DFT results

Crystal	Space group	System	Method	Remark	net spin moment [Bohr magnetons per atom]	expt.
Al2RuFeO6	C2/m	-	PBEsol	-	0.27	-
RhCu	P-6m2	+1% biaxial strain in the (0001) plane	PBEsol	doubtful	0.14	-
trigonal Fe₃AuZn₂	P-3m1	-	PBE	-	1.20	-
TaRuC2	P4/mmm	-	SCAN	-	0.20	-
V3RuPd2As3	Cm	-	PBE	-	0.32	-
hexagonal Cr₄AlSnC₂	P-6m2	+2.4% biaxial strain in (0001), no Poisson relaxation	PBE	-	0.50	-
Gd5Ge2Si	Cmcm	-	PBE+U	-	4.72	-
orthorhombic K₂MnS₂	Ibam	-	PBEsol	not the ground state	1.00	-
LiFePO4	Pnma	-	WC	-	0.57	saturation moment per atom 0.6286 μB (orthorhombic olivine, single crystal, in a saturating field, 5 K, pulsed-field magnetization)
monoclinic Li₄MnTeO₆	C2	-	PBE+U	-	0.00	-
Ba3Mn4Si16	I4/mmm	-	PBE	-	0.27	-
monoclinic Mo₃CrN₄	C2/m	-	LDA	-	0.00	-
monoclinic WMn₃Co₄P₄	Pm	(100) plane strained biaxially by +1.5%	PBE	-	0.85	-
orthorhombic Fe₄STe₃	Pmm2	(100) plane strained biaxially by +2%	PBEsol	doubtful	0.57	-
cubic CuZr	Pm-3m	(111) plane strained biaxially by +3%	revPBE	-	0.24	-
orthorhombic CrPbO₄	Cmmm	-	PBEsol	-	0.33	-
hexagonal Mn₃Ru₃AsP₂	P-6	-	PBEsol	-	1.26	-
MnBi₂Te₄	-	2D form, in-plane εxx = εyy = +1.5%	PBEsol	-	0.71	-
orthorhombic Mo₃Fe₃Ge₂	Pmmm	[100] axis strained uniaxially by -4.5%	rSCAN	-	0.91	-
tetragonal Pb₄MoWCr₂O₁₂	I4/mmm	-	HSEsol	not the ground state; doubtful	0.26	-
hexagonal Co₂RhNiP₂	P-62m	[0001] axis strained uniaxially by -1%	r²SCAN	-	0.25	-
CuFeCl₄	-	2D form, in-plane εxx = εyy = -0.5%	PBE	-	0.83	-
trigonal HfTiVTe₆	P3m1	-	LDA	-	0.10	-
orthorhombic Co₂GeSi	Pmn2₁	-	LDA	-	0.00	-
orthorhombic PtV₂Nb₂O₉	Cmc2₁	-	r²SCAN	-	0.00	-
trigonal VSe₂	P-3m1	(0001) plane strained biaxially by +0.75%	PBE+D3(BJ)	-	0.00	-
orthorhombic Fe₄CoPdNi₂	Amm2	(001) plane strained biaxially by +4.5%	PBEsol	-	1.79	-
orthorhombic Mg₄MnPt	C222	-	PBE	-	0.20	-
MgCuW2O8	P2	-	PBE	-	0.08	-
Fe2PtPd	P4/mmm	spins ferromagnetic	PBE	-	1.66	-
tetragonal Fe₃CoPtNi	P4mm	-	LDA	-	1.84	-
triclinic MnSb₂F₁₂	P-1	-	r²SCAN+rVV10	-	0.33	-